Simulation summary

## orthorhombic Be3ZnSeTe3 (Pmm2, orthorhombic)
PET-MAD-S 1.6 (machine-learned potential) results
atomic volume: 23 Å^3/atom

## tetragonal Gd2CoAl4Ge2 (I4/mmm, tetragonal)
MACE-MPA-0 (machine-learned potential) results
atomic volume: 19 Å^3/atom

## Y2TaNbO8 (C2)
HSE06 results
atomic volume: 12 Å^3/atom

## Sn2Pb3SeTe4 (I4/mmm)
PET-OMAD-S (machine-learned potential) results
atomic volume: 31 Å^3/atom

## Nb3V2Tl (Cmmm)
PBEsol results
atomic volume: 17 Å^3/atom

## monoclinic CoPt3Ni2 (C2/m, monoclinic)
MACE-MPA-0 (machine-learned potential) results
atomic volume: 14 Å^3/atom

## CsCl-type LaAg (Pm-3m, cubic)
r2SCAN results
atomic volume: 28 Å^3/atom
experiment: volume = 26.58 Å³/atom (diffraction)

## monoclinic Ca3IrSn3 (C2/m, monoclinic)
PBEsol results
atomic volume: 26 Å^3/atom

## hexagonal FeGe (P6/mmm)
SevenNet-0 (machine-learned potential) results
atomic volume: 14 Å^3/atom
experiment: FeGe (P213): volume = 12.89 Å³/atom (diffraction)

## triclinic VSnSe4 (P-1, triclinic)
rVV10 results
atomic volume: 24 Å^3/atom

## tetragonal SrAg2AuGa4 (I4/mmm, tetragonal)
PBEsol results
atomic volume: 20 Å^3/atom

## monoclinic Ti2AsPSe8 (C2/m, monoclinic)
r²SCAN+D3(BJ) results
atomic volume: 22 Å^3/atom

## trigonal Hg3InGa2Te3I3 (P31m, trigonal)
r²SCAN+D3(BJ) results
atomic volume: 35 Å^3/atom

## monoclinic BaCaIr2O8 (C2, monoclinic)
MACE-MPA-0 (machine-learned potential) results
atomic volume: 16 Å^3/atom

## cubic ScPdNiGa (F-43m, cubic)
r2SCAN results
atomic volume: 15 Å^3/atom

## orthorhombic TiW3 (Immm, orthorhombic)
SevenNet-0 (machine-learned potential) results
atomic volume: 16 Å^3/atom